PBE0@PBE predicts that Al3BP4 [No. 8] has a calculated band-gap energy of 2.22 eV.

DFT (r2SCAN) predicts that an antimony substitutional on silicon in Cs2SiF6 (cesium fluorosilicate) [No. 225] (1 out of 4) has a cell parameter a of 8.972 Å, an average distance from the dopant site to its 6 nearest neighbors of 2.037 Å and a relative change in volume per atom of 2.948 %.

DFT (PBEsol) gives CoNiSi4 [No. 166] a density of states N(E) averaged over approximately E_F ± 0.4 eV of 0.217 states/eV per atom.

DFT (r2SCAN) gives a neutral lanthanum-on-cadmium antisite in CaLaCd2 [No. 225] (calculated in a cell of 32 atoms) a mean outward relaxation of the nearest neighbours around the defect of 0.129 Å and a maximum change in position of a host atom of 0.204 Å.

DFT (PBEsol) gives a neutral copper-on-antimony antisite in MgCuSb [No. 119] (24-atom supercell at -1.5% (001) epitaxial strain) a density of states N(E) averaged over approximately E_F ± 0.4 eV of 0.189 states/eV per atom.

PET-OMat-S (machine-learned potential) predicts that Ru2CoNiAl4 [No. 65] has a bulk elastic modulus of 175 GPa.

DFT (r2SCAN) gives ordered AlAs0.875Sb0.125 [No. 6] a cell parameter a of 9.671 Å, a lattice constant b of 4.049 Å and a lattice constant c of 9.672 Å.

r2SCAN+rVV10 gives a nanosheet of CoC2N2S2 [No. 12] (2 layers thick) a maximum atom-resolved spin moment of 0.906 μ_B.

DFT (r2SCAN) predicts that the (001) surface of NaSbO2 [C2/c] (10.9 Å film) has a VBM depth below vacuum of 4.93 eV.

PET-OMat-S (machine-learned potential) gives Co2PtNiSi4 [No. 6] a formation energy of -0.56 eV atom⁻¹.

HSE06@PBE gives SnSSe [No. 186] a calculated band-gap energy of 1.42 eV. When SnSSe (alloy, P-3m1) is measured, the band gap is 1.59 eV (nanostructure, diffuse reflectance).

SevenNet-l3i5 (machine-learned potential) predicts that SnPb2SiO8 [No. 3] has a volume of 12.2 Å^3/atom.

MACE-MPA-0 (machine-learned potential) predicts that a neutral Ge vacancy in Mg2GeSiO6 [R3] (40-atom cell, from the pure elements) has a formation energy E_f of 10.57 eV.

DFT (PBE) gives a neutral Ir vacancy in fcc Ir [Fm-3m] (27-atom cell, from the pure elements) a formation energy E_f of 2.10 eV. As measured, Ir (Fm-3m) has a vacancy formation energy of 1.97 eV.

DFT (PBEsol) gives a (001) slab of clinocervantite (diantimony tetroxide) (thickness t = 11.7 Å) an E_surf of 1.56 J/m^2.

DFT (r2SCAN) predicts that a (11-20)-oriented ordered Mg0.5Zn0.5Te surface [No. 160] (thickness t = 4.4 Å) has a calculated E_g (direct) of 3.154 eV.